[N12] Nb2WZn in P4/mmm: calculated bandgap = 0.0 eV
[hybrid DFT (HSE06)] TiCd2O4 in C2/m: calculated bandgap = 3.5 eV
[LAK] Na2TlInBr4 in P2/m, +1.5% uniaxial strain along [100]: calculated bandgap = 2.9 eV
[LDA (VWN)] Rh2MoW in Pmmm: calculated bandgap = 0.0 eV
[hybrid DFT (HSE06)] GeZr2O6 in Cm, on the lattice of HfZr2O6: calculated bandgap = 3.9 eV
[hybrid DFT (HSE06)] NbScO4 in C2/c: calculated bandgap = 4.9 eV [experimental value: NbScO4 (P2/c): optical gap = 4.8 eV (from a fit with excitons, not a Tauc plot, at room temperature, by diffuse reflectance, on a powder)]
[hybrid DFT (HSE06)] FrLuSe2 in R-3m, +1.6% biaxial strain in the (10-10) plane, other dimensions held: calculated bandgap = 2.6 eV
[MVS] AlIn3As4 in I-42m: calculated bandgap = 1.8 eV
[DFT (PBEsol)] HfIn in P21/m (remark: doubtful: it relaxed to a cell whose proportions differ from the given one's by over 8%): calculated bandgap = 0.0 eV
[mBEEF] ZnAu2Sn in Fm-3m: calculated bandgap = 0.0 eV
[DFT (LDA)] Zn2Hg2Se3Te in Pm: calculated bandgap = 0.0 eV
[DFT (PBEsol)] NiPt2Zn in P4/mmm: calculated bandgap = 0.0 eV
[rSCAN] TiZrCa2N4 in P2/m, at 4 GPa: calculated bandgap = 0.5 eV
[hybrid DFT (HSE06)] CaTe in P63/mmc: calculated bandgap = 2.5 eV [experimental value: CaTe (Fm-3m): optical gap = 4.1 eV]
[sX-LDA] M'-type TaYO4: calculated bandgap = 5.4 eV [experimental value: optical gap = 5.1 eV (at an unstated temperature, from absorption and luminescence, on a powder)]
[DFT (r2SCAN)] SrZn2AlSi in Imm2: calculated bandgap = 0.0 eV
[DFT (LDA)] Al2B5N6P in R3m: calculated bandgap = 0.0 eV
[DFT (r2SCAN)] TlOsOCl4 in C2/m, +1% biaxial strain in the (100) plane: calculated bandgap = 0.0 eV
[LAK] CdN6 in C2: calculated bandgap = 2.8 eV
[DFT (LDA)] Sn2PbSi5 in P-42m, -2.25% uniaxial strain along [001]: calculated bandgap = 0.0 eV
[r2SCANh] Y2ZnCu2Se5 in Cm, on the lattice of Cu2ZnIn2Se5: calculated bandgap = 1.6 eV
[r2SCAN+rVV10] Sr3V2O6 in I4/mmm: calculated bandgap = 0.0 eV
[AM05] LiTiPdTl in F-43m: calculated bandgap = 0.5 eV
[HSE03] AlAu8 in I4/mmm: calculated bandgap = 0.0 eV
[HISS] AuAt in F-43m: calculated bandgap = 0.0 eV
[CAM-B3LYP] Cd2Mg2SeTe3 in Fmm2: calculated bandgap = 4.7 eV
[DFT (LDA)] Si2N2O in Cc: calculated bandgap = 5.0 eV
[DD-RSH-CAM] HfCa4Ge3O12 in P-1: calculated bandgap = 6.4 eV
[DFT (r2SCAN)] AlGaMgSeS2Te in P1, +1.6% biaxial strain in the (001) plane, other dimensions held: calculated bandgap = 2.4 eV
[PBEsol+DMFT] MnRh2Ga in Fm-3m: calculated bandgap = 0.0 eV
[DD-PBE0] Ta2LiNaS4 in P-3m1, -1.5% biaxial strain in the (0001) plane: calculated bandgap = 1.1 eV
[evGW0@r2SCAN] CaF2 in Fm-3m: calculated bandgap = 11.3 eV [experimental value: band gap = 12.0 eV]